- InSb2O4Br (P4/mmm, #123): HSE06 theoretical minimum vertical band gap 2.558 eV, median optical transition energy 6.917 eV
- AgCuNi2O4 (P-6m2, #187): SCAN+rVV10 (remark: doubtful: it includes the strain energy of another functional's geometry) E_form -1.01 eV atom⁻¹
- AgSc4AlSe8 (P-42m): PBEsol cell volume per atom 27.5 A^3/atom
- Ti3Ge (Pm-3m, #221): HISS lowest zone-centre optic mode frequency (negative when imaginary) 197.9 cm⁻¹
- cubic perovskite barium metasilicate (Pm-3m, #221): optPBE-vdW electron band mass 0.20 m₀
- MoWO3 (R3c, #161): HSE06 cell volume per atom 10.3 A^3/atom
- MgCu (P4/mmm), on the lattice of MgNi: LDA DOS near EF (about ±0.2 eV) 0.270 states/eV per atom, Fermi velocity averaged over the Fermi surface 11.76 10⁵ m/s
- ordered AgIn0.5Al0.5SSe (C2, #5): HSE06 cell volume per atom 24.7 A^3/atom
- LaRhIn5 (P4/mmm, #123): HSE06 theoretical band-gap energy 0.00 eV; vs experimental value: band gap 0 eV (a metal, no gap)
- AgYSn2 (P4/mmm): SCAN DOS near EF (about ±0.2 eV) 0.421 states/eV per atom
- Fe3Ge (Pm-3m, #221): r2SCAN (remark: without LO-TO splitting) highest optical phonon frequency at Γ 299 cm⁻¹
- Ti2Pt2InSb (I-42d, #122): PBEsol hole effective mass (harmonic mean over directions) 0.785 m₀, Hill shear modulus 56.58 GPa, Hill-averaged Young's modulus 150.5 GPa, C11 209.7 GPa, C12 117.0 GPa
- La3FeSb (P4mm, #99): HSEsol theoretical band-gap energy 0.00 eV
- Sc2InYN4 (P2/m, #10): LDA hole effective mass (harmonic mean over directions) 0.393 m₀
- TiPd5Zn (P4/mmm, #123): TPSS DOS near EF (about ±0.2 eV) 0.730 states/eV per atom
- LaSH (P6_3/mmc, #194): HSE06 E_form -1.80 eV atom⁻¹
- MgCdZn4Se4STe (P1, #1): SCAN (remark: doubtful: it includes the strain energy of another functional's geometry) mixing enthalpy with respect to P1 Mg2Zn4Se4STe and P1 Cd2Zn4Se4STe 3.909 meV per atom
- CsYS2 (R-3m, #166): PBEsol lowest zone-centre optic mode frequency (negative when imaginary) 63.57 cm⁻¹, κl,avg (300 K) 3.503 W m⁻¹ K⁻¹, lattice contribution to the thermal conductivity normal to the c axis at 300 K 3.892 W m⁻¹ K⁻¹, κph ∥ c at 300 K 2.725 W m⁻¹ K⁻¹, directionally averaged lattice thermal conductivity at 300 K without isotope scattering 3.512 W m⁻¹ K⁻¹
- Mn2CoSn (F-43m, #216): AM05 (remark: doubtful: the run may have ended in a false, metastable or unconverged electronic or spin state) net magnetic moment μ 1.95 μ_B/atom; vs experimental value: saturation moment per atom 0.745 μB (polycrystal, 5 K, SQUID)
- Pd3In (Pm-3m, #221), uniaxial strain ∥ [001]: -1%: PBEsol+DMFT largest lasting magnetic moment of any d shell in the paramagnetic regime 0.035 Bohr magnetons, largest equal-time local magnetic moment of any d shell 0.677 Bohr magnetons, ratio of the quasiparticle effective mass to the band mass 1.056
- ordered Cd0.75Hg0.25S0.5Se0.5 (R3m, #160), biaxially strained by +2% in the (10-10) plane: PBEsol energy relative to the unstrained structure 4.898 meV per atom, mean biaxial stress (tension positive) 1.473 GPa
- ScRuZn2 (I4/mmm, #139), at the lattice parameters of YRuZn2: HSE06 DOS near EF (about ±0.2 eV) 0.344 states/eV per atom, Fermi velocity averaged over the Fermi surface 6.919 10⁵ m/s
- Zn3S2Se (Cmc2_1, #36): PBEsol E_form -0.77 eV atom⁻¹
- Mg2Co3Ga (R-3m): HSE06 theoretical band-gap energy 0.00 eV